formula; symmetry; system; experimental value; theory; remark; result
IrPd₂; #164; Cu(Ir) defect, 1 in 9; -; PBE; -; "unit-cell edge length a 2.762 Å; c 6.757 Å; average distance from the dopant site to its 12 nearest neighbors 2.749 Å; relative change in volume per atom -0.371 %"
GaAl₂NP₂; #119; -; -; PBE; -; "unit-cell edge length a 3.665 Å; c 14.96 Å; volumetric mass density 3.300 g/cm^3; average nearest-neighbor distance ⟨d_NN⟩ 2.177 Å; min. internuclear distance 2.029 Å"
ZrWN₂; #187; B(N) defect (next to 3 W and 2 Zr), 1 in 16; -; PBEsol; -; "unit-cell edge length a 3.651 Å; c 4.389 Å; average distance from the dopant site to its 5 nearest neighbors 2.181 Å; relative change in volume per atom 0.801 %"
GeSi₂; #156; P(Si) defect (site 7 of 8), 12.5% P; -; PBEsol; -; "unit-cell edge length a 3.923 Å; c 18.65 Å; average distance from the dopant site to its 4 nearest neighbors 2.314 Å; relative change in volume per atom -1.362 %"
ZrSiC₂; #156; Ta(Zr) defect (site 1 of 2), 1 in 8; -; PBE; -; "unit-cell edge length a 3.330 Å; c 11.11 Å; average distance from the dopant site to its 4 nearest neighbors 2.062 Å; relative change in volume per atom -0.886 %"
K₂PtSi₂; #164; -; -; r2SCAN; -; "unit-cell edge length a 5.702 Å; c 6.607 Å; volumetric mass density 2.941 g/cm^3; average nearest-neighbor distance ⟨d_NN⟩ 2.647 Å; min. internuclear distance 2.093 Å"
delafossite LaCuO₂; -; Sr(La) defect, 1 in 8; -; PBEsol; -; "unit-cell edge length a 3.819 Å; c 16.87 Å; average distance from the dopant site to its 6 nearest neighbors 2.520 Å; relative change in volume per atom 0.394 %"
CdMg₄O₅; #119; -; -; r2SCAN; -; "unit-cell edge length a 3.286 Å; c 23.43 Å"
zinc-blende cadmium(II) selenide; #216; Cu(Cd) defect, 1 in 16; -; PBEsol; -; "unit-cell edge length a 6.047 Å; average distance from the dopant site to its 4 nearest neighbors 2.400 Å; relative change in volume per atom -2.326 %"
Ga2PSb; R3m; -; -; PBEsol; -; "unit-cell edge length a 4.087 Å; c 40.12 Å"
Sn₂S₃Se; #44; -; -; PBEsol; -; "unit-cell edge length a 7.352 Å; unit-cell parameter b 7.459 Å; c 10.45 Å"
Cs₂ClBr; #123; S(Br) defect, under +1.2% of biaxial strain in the (001) plane, 12.5% S; -; PBEsol; -; "unit-cell edge length a 4.203 Å; c 8.287 Å; average distance from the dopant site to its 14 nearest neighbors 3.868 Å; relative change in volume per atom 0.115 %"
CaAgP; #189; -; a = 7.043, c = 4.161 Å (hexagonal ordered-Fe2P type, 300 K, powder XRD); r2SCAN; -; "unit-cell edge length a 7.030 Å; c 4.184 Å; volumetric mass density 4.977 g/cm^3; average nearest-neighbor distance ⟨d_NN⟩ 2.757 Å; average distance from P to its 9 nearest neighbors 2.850 Å"
SiSn; #156; -; -; PBEsol; -; "unit-cell edge length a 4.199 Å; c 10.51 Å"
Cs₂PtH₆; #225; -; a = 8.95 Å; PBEsol; -; "unit-cell edge length a 8.835 Å; volumetric mass density 4.497 g/cm^3; average nearest-neighbor distance ⟨d_NN⟩ 1.984 Å; min. internuclear distance 1.644 Å"
scandium trichloride; -; Br(Cl) defect in a sheet, 1 in 24; -; PBE; -; "unit-cell edge length a 6.507 Å; out-of-plane distance between the outermost atoms 3.067 Å; average distance from the dopant site to its 2 nearest neighbors 2.662 Å; relative variation of the area per atom 0.413 %"
hafnium dioxide; #61; F(O) defect (4-fold site), 1 in 32; -; r2SCAN; -; "unit-cell edge length a 5.160 Å; unit-cell parameter b 5.318 Å; c 10.15 Å; average distance from the dopant site to its 4 nearest neighbors 2.310 Å; relative change in volume per atom 0.536 %"
alpha-elemental iron; -; Mo(Fe) defect, 1 in 32; -; PBEsol; doubtful; "unit-cell edge length a 2.801 Å; average distance from the dopant site to its 8 nearest neighbors 2.460 Å; relative change in volume per atom 1.635 %"
HfTiN; Cmmm; -; -; r2SCAN; -; "unit-cell edge length a 7.021 Å; unit-cell parameter b 7.499 Å; c 3.142 Å; volumetric mass density 9.651 g/cm^3; average nearest-neighbor distance ⟨d_NN⟩ 2.132 Å; min. internuclear distance 2.102 Å"
rock-salt scandium(III) nitride; -; C(N) defect, 1 in 16; -; PBEsol; -; "unit-cell edge length a 4.476 Å; average distance from the dopant site to its 6 nearest neighbors 2.255 Å; relative change in volume per atom 0.730 %"
Mg₅In₂; #12; -; -; PBE; -; "unit-cell edge length a 15.90 Å; unit-cell parameter b 6.233 Å; c 7.428 Å; volumetric mass density 3.558 g/cm^3; average nearest-neighbor distance ⟨d_NN⟩ 2.981 Å; β (conventional cell) 117.1 °"
platinum ditelluride; -; vanadium on the platinum site in a sheet, 1 in 12; -; PBE; -; "unit-cell edge length a 3.986 Å; out-of-plane distance between the outermost atoms 2.949 Å; average distance from the dopant site to its 6 nearest neighbors 2.754 Å; relative variation of the area per atom -1.398 %"
Ca₃NbO₄; #221; -; -; PBEsol; -; unit-cell edge length a 4.626 Å
dinickel germanide; #194; -; a = 3.96 Å (NiAs type); PBEsol; -; "unit-cell edge length a 3.974 Å; c 5.013 Å; volumetric mass density 9.202 g/cm^3; average nearest-neighbor distance ⟨d_NN⟩ 2.365 Å; min. internuclear distance 2.295 Å"
ScTaPd₆; #123; Cd(Sc) defect, 1 in 4; -; PBEsol; -; "unit-cell edge length a 3.927 Å; c 7.850 Å; average distance from the dopant site to its 12 nearest neighbors 2.830 Å; relative change in volume per atom 0.169 %"
InGa₅N₆; #146; Si(Ga) defect (site 3 of 3), 1 in 10; -; PBEsol; -; "unit-cell edge length a 5.608 Å; c 15.76 Å; average distance from the dopant site to its 4 nearest neighbors 1.778 Å; relative change in volume per atom -0.476 %"
CsRbSb₂O₆; #225; Sn(Sb) defect, 25% Sn; -; PBEsol; -; "unit-cell edge length a 8.215 Å; average distance from the dopant site to its 6 nearest neighbors 2.108 Å; relative change in volume per atom 1.422 %"
magnesium titanium trioxide; #12; -; -; r2SCAN; -; "unit-cell edge length a 11.17 Å; unit-cell parameter b 2.948 Å; c 6.554 Å"
KBe₂BO₃F₂; #155; Cl(O) defect, 1 in 12; -; r2SCAN; -; "unit-cell edge length a 4.421 Å; c 20.13 Å; mean separation between the doped site and its nearest neighbour (NN) 2.087 Å; relative change in volume per atom 7.795 %"
Be₃Mg; #187; -; -; PBEsol; -; "unit-cell edge length a 2.621 Å; c 7.736 Å; volumetric mass density 1.853 g/cm^3; average nearest-neighbor distance ⟨d_NN⟩ 2.339 Å; average distance from Mg to its 12 nearest neighbors 2.649 Å"
α-trisilicon tetranitride; -; -; a = 7.758, c = 5.623 Å (α, single crystal); PBE; -; "unit-cell edge length a 7.814 Å; c 5.663 Å"
TaWMoP3; Cm; C substituting for P (next to 1 Mo, 3 Ta and 2 W), 5.56% C; -; PBEsol; -; "unit-cell edge length a 8.500 Å; unit-cell parameter b 3.221 Å; c 6.455 Å; average distance from the dopant site to its 6 nearest neighbors 2.349 Å; relative change in volume per atom -1.464 %"